According to PBE, rhombohedral TaAl$_{5}$ [R$\bar{3}$c, #167] (uniaxial strain ε = +2.25% along [0001]) has a mean atomic volume of 16.5 Å3/atom. According to LAK, Si2CGe [P3m1] (-3.6% uniaxial strain along [0001]) has a mean atomic volume of 15.3 Å3/atom. According to PBEsol, monoclinic Si$_{3}$GeSn$_{2}$ [Cm, #8] has a mean atomic volume of 24.8 Å3/atom. At the PBEsol level, elpasolite Rb$_{2}$KVF$_{6}$ (uniaxial strain ε = -2.4% along [111]) shows a mean atomic volume of 17.2 Å3/atom. In the lab, unstrained Rb2KVF6 (Fm-3m) shows a volume of 17.36 Å³/atom (diffraction). At the PET-MAD-S 1.6 (machine-learned potential) level, rhombohedral Sc$_{4}$InN$_{5}$ [R$\bar{3}$m, #166] ((10$\bar{1}$0)-plane biaxial strain: -0.75%) shows a mean atomic volume of 11.4 Å3/atom. According to PBE, orthorhombic KBiSn$_{2}$O$_{6}$ [Amm2, #38] (uniaxial strain ε = +1% along [010]) has a mean atomic volume of 14.3 Å3/atom. At the r2SCAN+D4 level, hexagonal GaBNAs [P$\bar{6}$m2, #187] shows a mean atomic volume of 16.2 Å3/atom. According to LDA, hexagonal Ba$_{2}$AgAuBi$_{2}$ [P$\bar{6}$m2, #187] (uniaxial strain ε = -1% along [0001]) has a mean atomic volume of 30.5 Å3/atom. At the SevenNet-l3i5 (machine-learned potential) level, rhombohedral IrCo$_{3}$GeSi$_{3}$ [R3, #146] (external pressure of 7.5 GPa) shows a mean atomic volume of 11.6 Å3/atom. At the r2SCAN+rVV10 level, trigonal W$_{4}$S$_{2}$Se$_{3}$Te$_{3}$ [P3m1, #156] shows a mean atomic volume of 21.7 Å3/atom. At the PBE level, trigonal SiGe [P$\bar{3}$m1, #164] shows a mean atomic volume of 21.9 Å3/atom. According to Stillinger-Weber (force field), orthorhombic Cd$_{2}$SSe [I2$_{1}$2$_{1}$2$_{1}$, #24] has a mean atomic volume of 26.2 Å3/atom.